UPd2Si2 (space group I4/mmm) was studied in GGA-PBE, where its largest atomic magnetic moment equals 1.97 μ_B, its magnetization equals 0.00 T, its absolute spin polarisation at the Fermi level equals 0.0 % and its FM stabilisation energy against the most favourable competing order equals -31 meV per magnetic atom. As measured, it has an ordered moment of 2.2 μB (for U, give or take 0.1, at 5 K, by neutron diffraction, on a single crystal).
Within r2SCAN meta-GGA, TcCl2F2 (space group P-421m) is found to have a largest atomic magnetic moment of 1.64 μ_B, a magnetization of 0.00 T and a FM stabilisation energy against the most favourable competing order of -55 meV per magnetic atom.
Within r2SCAN meta-GGA, Cu3O4 (space group Pnnm) is found to have a largest atomic magnetic moment of 0.25 μ_B, a magnetization of 0.15 T, an absolute spin polarisation at the Fermi level of 95 % and a FM stabilisation energy against the most favourable competing order of 11 meV per magnetic atom.
Within GGA-PBE, MnCuAs (space group Pnma) is found to have a largest atomic magnetic moment of 3.55 μ_B, a magnetization of 0.00 T, an absolute spin polarisation at the Fermi level of 0.0 % and a FM stabilisation energy against the most favourable competing order of -191 meV per magnetic atom. Measurements on it find an ordered moment of 4.3 μB (for Mn, give or take 0.2, at 6 K, by neutron diffraction, on a single crystal of Cu₀.₉₈Mn₀.₉₆As).
GdPd6Ag (space group Fm-3m) was studied in r2SCAN meta-GGA (remark: the magnetic order is undecided), where its largest atomic magnetic moment equals 7.00 μ_B, its magnetization equals 0.00 T, its absolute spin polarisation at the Fermi level equals 0.0 % and its FM stabilisation energy against the most favourable competing order equals -2 meV per magnetic atom.
Within r2SCAN meta-GGA, TiNi6Ga (space group P4/mmm) (remark: the magnetic order is undecided) is found to have a largest atomic magnetic moment of 0.19 μ_B, a magnetization of 0.08 T, an absolute spin polarisation at the Fermi level of 70 % and a FM stabilisation energy against the most favourable competing order of 3 meV per magnetic atom.
FeCr3S6 (space group R-3) was studied in r2SCAN meta-GGA, where its largest atomic magnetic moment equals 3.72 μ_B, its magnetization equals 0.27 T and its FM stabilisation energy against the most favourable competing order equals -57 meV per magnetic atom.
Li2EuSiO4 (space group I-42m) was studied in r2SCAN meta-GGA, where its largest atomic magnetic moment equals 6.74 μ_B, its magnetization equals 0.92 T and its FM stabilisation energy against the most favourable competing order equals 2 meV per magnetic atom.
Within r2SCAN meta-GGA, Gd4Ni3Os3Ga2 (space group C2/m) is found to have a largest atomic magnetic moment of 7.15 μ_B, a magnetization of 1.64 T, an absolute spin polarisation at the Fermi level of 10 % and a FM stabilisation energy against the most favourable competing order of 10 meV per magnetic atom.
KTl2MoF6 (space group Fm-3m) was studied in r2SCAN meta-GGA (remark: the magnetic order is undecided), where its largest atomic magnetic moment equals 1.69 μ_B, its magnetization equals 0.19 T and its FM stabilisation energy against the most favourable competing order equals 0.0 meV per magnetic atom.
NiFeF6 (space group P4/mmm) was studied in r2SCAN+U, where its largest atomic magnetic moment equals 4.03 μ_B, its magnetization equals 0.64 T, its absolute spin polarisation at the Fermi level equals 100 % and its FM stabilisation energy against the most favourable competing order equals 20 meV per magnetic atom.
Within r2SCAN+U, MoSi2O5(AsO4) (space group P21/c) is found to have a largest atomic magnetic moment of 0.42 μ_B, a magnetization of 0.00 T and a FM stabilisation energy against the most favourable competing order of -1 meV per magnetic atom.
Within r2SCAN+rVV10, LaOsTcO6 (space group P312) is found to have a largest atomic magnetic moment of 1.61 μ_B and a magnetization of 0.00 T.
NiCoSe2 (space group P-4m2) was studied in r2SCAN meta-GGA, where its largest atomic magnetic moment equals 2.18 μ_B, its magnetization equals 0.15 T and its absolute spin polarisation at the Fermi level equals 72 %.
Within r2SCAN meta-GGA, PuMo2O7 (space group Cmc21) (remark: the magnetic order is undecided) is found to have a largest atomic magnetic moment of 4.19 μ_B, a magnetization of 0.45 T, an absolute spin polarisation at the Fermi level of 49 % and a FM stabilisation energy against the most favourable competing order of 0.0 meV per magnetic atom.
Within r2SCAN meta-GGA, MgTiCu2 (space group I4/mmm) is found to have a largest atomic magnetic moment of 0.06 μ_B, a magnetization of 0.02 T, an absolute spin polarisation at the Fermi level of 13 % and a FM stabilisation energy against the most favourable competing order of 0.0 meV per magnetic atom.
Within r2SCAN meta-GGA, Ag2NiF6 (space group P21/c) is found to have a largest atomic magnetic moment of 1.39 μ_B, a magnetization of 0.00 T and an absolute spin polarisation at the Fermi level of 100 %.
Rb3Ag3F13 (space group P1) was studied in r2SCAN meta-GGA (remark: the magnetic order is undecided), where its largest atomic magnetic moment equals 0.39 μ_B, its magnetization equals 0.03 T and its FM stabilisation energy against the most favourable competing order equals 0.0 meV per magnetic atom.
USc2Rh5B2 (space group P4/mbm) was studied in r2SCAN meta-GGA (remark: the magnetic order is undecided), where its largest atomic magnetic moment equals 1.62 μ_B, its magnetization equals 0.14 T, its absolute spin polarisation at the Fermi level equals 40 % and its FM stabilisation energy against the most favourable competing order equals 3 meV per magnetic atom.
GdNb5Os4 (space group P4/m) was studied in r2SCAN meta-GGA, where its largest atomic magnetic moment equals 7.03 μ_B, its magnetization equals 0.48 T, its absolute spin polarisation at the Fermi level equals 2 % and its FM stabilisation energy against the most favourable competing order equals 0.0 meV per magnetic atom.
MgMnSi (space group P4/nmm) was studied in r2SCAN+rVV10, where its largest atomic magnetic moment equals 3.27 μ_B, its magnetization equals 0.00 T, its absolute spin polarisation at the Fermi level equals 0.0 % and its FM stabilisation energy against the most favourable competing order equals -62 meV per magnetic atom.
K2NiF4-type Sr2MnO4 was studied in r2SCAN+U, where its largest atomic magnetic moment equals 2.55 μ_B, its magnetization equals 0.00 T and its FM stabilisation energy against the most favourable competing order equals -57 meV per magnetic atom. Measurements on it find an ordered moment of 2.42 μB (K2NiF4 type, for Mn, along c, neutron diffraction).
Within r2SCAN+U, CuMnF4 (space group P2/c) is found to have a largest atomic magnetic moment of 4.12 μ_B, a magnetization of 0.58 T and a FM stabilisation energy against the most favourable competing order of -90 meV per magnetic atom.
Within GGA-PBE, Zn2Mn3O8 (space group R-3m) is found to have a largest atomic magnetic moment of 2.40 μ_B, a magnetization of 0.00 T and a FM stabilisation energy against the most favourable competing order of -2 meV per magnetic atom.